First-principles data

BaSnSSe [Pmm2], on the lattice of SrSnSSe by HSE06 hybrid DFT → calculated lowest direct bandgap 0.421 eV
silicon(IV) oxide [C2] by r2SCAN meta-GGA (remark: without LO-TO splitting) → highest Γ-point phonon frequency 1220 cm-1; vs expt.: SiO2 (P42/mnm): highest zone-centre phonon = 966.2 cm⁻¹ (Raman)
NbIr2Al [Fm-3m] by DFT (PBEsol) → V/N 15.0 Å³/atom
löllingite (iron diarsenide), 4 GPa by DFT (PBEsol) → incompressibility 178 GPa
Zn4LaCd [P4/mmm] by HSE06 hybrid DFT → formation energy -0.10 eV/atom
GeC [R-3m], -1.5% biaxial strain in the (10-10) plane by GLLB-SC → calculated lowest direct bandgap 1.983 eV
CHfN3Ti3 [Pm-3m] by DFT (PBEsol) → electrical resistivity at 300 K 15.3 uOhm cm
CaGaLaPd [F-43m] by DFT (PBEsol) → DOS near EF (about ±0.2 eV) 0.727 states/eV per atom, average vF 4.162 10⁵ m/s, Voigt–Reuss–Hill shear modulus 18.65 GPa, aggregate Young's modulus Y (VRH) 50.80 GPa, C11 75.59 GPa, C12 54.18 GPa
SeSi2TeZr2 [P4mm], +2% equibiaxial strain in (110) by DFT (PBEsol) (remark: without LO-TO splitting) → highest Γ-point phonon frequency 330 cm-1
CaLa2Zn [P4/mmm], -1.6% biaxial strain in the (100) plane by MS-PBEl → DOS near EF (about ±0.2 eV) 1.044 states/eV per atom, energy relative to the unstrained structure 3.327 meV atom⁻¹, average in-plane stress (tensile positive) -0.903 GPa
Br2I2Sn [C2/c] by r2SCAN+D3(BJ) → V/N 41.5 Å³/atom
F6In2MgMn [Fm-3m] by MACE-MPA-0 (machine-learned potential) → Voigt–Reuss–Hill shear modulus 27.47 GPa, aggregate Young's modulus Y (VRH) 72.10 GPa, C11 104.2 GPa, C12 43.89 GPa, C44 25.82 GPa, Voigt-Reuss-Hill Poisson ratio ν_VRH 0.312
Pd5Sn7 [I4mm], ε = -4.5% along [100], all other strain components zero by PET-OMat-S (machine-learned potential) (remark: without LO-TO splitting) → highest Γ-point phonon frequency 209 cm-1
CuSr2 [Pnnm] by r2SCAN meta-GGA → crystal density 3.280 g/cm3, mean nearest-neighbour distance 3.087 Å, unit-cell edge length a 7.209 Å, b 7.540 Å, cell length c 4.448 Å, mean distance between the copper site and the 6 closest atoms 3.097 Å
CsTiO6I [P312] by r2SCAN+D3(BJ) → lowest q = 0 optical phonon frequency ν_opt (minus sign if imaginary) 58.69 cm-1, direction-averaged optical dielectric constant 3.332, polarization-averaged long-wavelength refractive index 1.825, extraordinary minus ordinary refractive index -0.333
IrAuSn4 [P4/mmm] by r2SCAN meta-GGA → V/N 23.2 Å³/atom